Within r2SCAN, Nb$_{8}$Co (No. 69) (at 4 GPa) is found to have a unit cell dimension a of 4.530 Å, a b-axis length of 9.813 Å, a lattice constant c of 13.65 Å, a mass per unit volume of 8.780 g/cm³, an average nearest-neighbor distance ⟨d$_{NN}$⟩ of 2.735 Å and an average Co-site bond length (8 nearest neighbors) of 2.748 Å.
PbGe$_{3}$Te$_{4}$ (No. 160) (at 1 GPa) was studied in HSE06, where its unit cell dimension a equals 8.532 Å, its lattice constant c equals 11.21 Å, its mass per unit volume equals 6.593 g/cm³, its average nearest-neighbor distance ⟨d$_{NN}$⟩ equals 2.846 Å, its shortest center-to-vertex distance in the Pb coordination polyhedron equals 3.029 Å and its maximum first-shell Pb–neighbour separation r$_{max}$ equals 3.169 Å.
MgCd$_{3}$Zn$_{2}$Se$_{6}$ (No. 8) (-0.5% biaxial strain in the (001) plane) was studied in r2SCAN, where its unit cell dimension a equals 15.53 Å, its b-axis length equals 4.174 Å, its lattice constant c equals 10.08 Å, its mass per unit volume equals 5.099 g/cm³, its average nearest-neighbor distance ⟨d$_{NN}$⟩ equals 2.522 Å and its shortest center-to-vertex distance in the Mg coordination polyhedron equals 2.546 Å.
Mg2PbSnSe4 (Pmm2) was studied in PBEsol, where its unit cell dimension a equals 4.022 Å, its b-axis length equals 5.859 Å, its lattice constant c equals 8.196 Å, its mass per unit volume equals 5.936 g/cm³ and its average nearest-neighbor distance ⟨d$_{NN}$⟩ equals 2.775 Å.
Mg$_{2}$RhAl$_{3}$ (No. 166) (at 10 GPa) was studied in r2SCAN, where its unit cell dimension a equals 5.103 Å, its lattice constant c equals 12.21 Å, its mass per unit volume equals 4.207 g/cm³ and its average nearest-neighbor distance ⟨d$_{NN}$⟩ equals 2.644 Å.
C12H6N2O2S (P21/c) (at 4 GPa) was studied in HSE06+D3, where its unit cell dimension a equals 4.157 Å, its b-axis length equals 20.16 Å, its lattice constant c equals 10.60 Å, its mass per unit volume equals 1.901 g/cm³, its average nearest-neighbor distance ⟨d$_{NN}$⟩ equals 1.213 Å and its shortest center-to-vertex distance in the H coordination polyhedron equals 1.077 Å. In the lab, C12H6N2O2S (P21/c) shows a = 4.43 Å (single crystal, 120 K, single-crystal X-ray diffraction, on the paper's own axes).
Within PBEsol, ordered NaGaSe$_{0.5}$Te$_{1.5}$ (No. 42) (-2.4% biaxial strain in the (010) plane) is found to have a unit cell dimension a of 6.493 Å, a b-axis length of 11.53 Å, a lattice constant c of 10.94 Å, a mass per unit volume of 5.246 g/cm³, an average nearest-neighbor distance ⟨d$_{NN}$⟩ of 2.713 Å and a shortest center-to-vertex distance in the Ga coordination polyhedron of 2.433 Å.
Within HSE06, Cd3Hg2ZnTe6 (P3m1) (+0.8% biaxial strain in the (0001) plane) is found to have a unit cell dimension a of 4.621 Å, a lattice constant c of 22.50 Å, a mass per unit volume of 6.264 g/cm³, an average nearest-neighbor distance ⟨d$_{NN}$⟩ of 2.805 Å, a shortest center-to-vertex distance in the Te coordination polyhedron of 2.675 Å and a maximum first-shell Te–neighbour separation r$_{max}$ of 2.849 Å.
Within HSE06, In$_{7}$P$_{4}$As$_{3}$ (No. 160) (R3m order with 29% unlike pairs) is found to have a unit cell dimension a of 4.232 Å, a lattice constant c of 72.61 Å, a mass per unit volume of 5.097 g/cm³ and an average nearest-neighbor distance ⟨d$_{NN}$⟩ of 2.577 Å.
InPbSb (No. 186) (+1.5% biaxial strain in the (0001) plane) was studied in r2SCAN, where its unit cell dimension a equals 4.467 Å, its lattice constant c equals 11.24 Å, its mass per unit volume equals 7.584 g/cm³, its average nearest-neighbor distance ⟨d$_{NN}$⟩ equals 3.091 Å, its shortest center-to-vertex distance in the Sb coordination polyhedron equals 3.053 Å and its maximum first-shell Sb–neighbour separation r$_{max}$ equals 3.167 Å.
ordered ZrTa$_{0.5}$Nb$_{0.5}$Ge (No. 71) (-1.2% biaxial strain in the (001) plane) was studied in r2SCAN, where its unit cell dimension a equals 3.800 Å, its b-axis length equals 3.845 Å, its lattice constant c equals 15.02 Å, its mass per unit volume equals 9.100 g/cm³, its average nearest-neighbor distance ⟨d$_{NN}$⟩ equals 2.752 Å and its shortest center-to-vertex distance in the Zr coordination polyhedron equals 2.781 Å.
orthorhombic YbFeO$_{3}$ (No. 62) was studied in PBEsol, where its unit cell dimension a equals 5.409 Å, its b-axis length equals 7.361 Å, its lattice constant c equals 5.146 Å, its mass per unit volume equals 8.977 g/cm³ and its average nearest-neighbor distance ⟨d$_{NN}$⟩ equals 1.982 Å. Experiment gives YbFeO3 (Pnma) a = 5.557, b = 7.57, c = 5.233 Å (diffraction, on the paper's own axes) and a density of 8.35 g/cm³ (orthorhombic).
Within r²SCAN+D3(BJ), thiourea (CH4N2S) phase VI (Pnma) is found to have a unit cell dimension a of 7.170 Å, a b-axis length of 24.93 Å, a lattice constant c of 5.576 Å, a mass per unit volume of 1.522 g/cm³, an average nearest-neighbor distance ⟨d$_{NN}$⟩ of 1.141 Å and a shortest center-to-vertex distance in the S coordination polyhedron of 1.709 Å.
Within r2SCAN, Ru2CuAl6 (C2/c) is found to have a unit cell dimension a of 7.152 Å, a b-axis length of 12.36 Å, a lattice constant c of 7.102 Å, a mass per unit volume of 4.802 g/cm³, an average nearest-neighbor distance ⟨d$_{NN}$⟩ of 2.508 Å and a lattice angle β of the conventional cell of 109.5 °.
Within r2SCAN, MnFe$_{4}$Pt$_{3}$Ni$_{4}$ (No. 47) is found to have a unit cell dimension a of 3.641 Å, a b-axis length of 3.728 Å, a lattice constant c of 11.25 Å, a mass per unit volume of 11.95 g/cm³ and an average nearest-neighbor distance ⟨d$_{NN}$⟩ of 2.574 Å.
Within PBEsol, MgPbSSe (P-6m2) is found to have a unit cell dimension a of 3.919 Å, a lattice constant c of 13.83 Å, a mass per unit volume of 6.185 g/cm³, an average nearest-neighbor distance ⟨d$_{NN}$⟩ of 2.798 Å, a shortest center-to-vertex distance in the Se coordination polyhedron of 2.722 Å and a maximum first-shell Se–neighbour separation r$_{max}$ of 3.043 Å.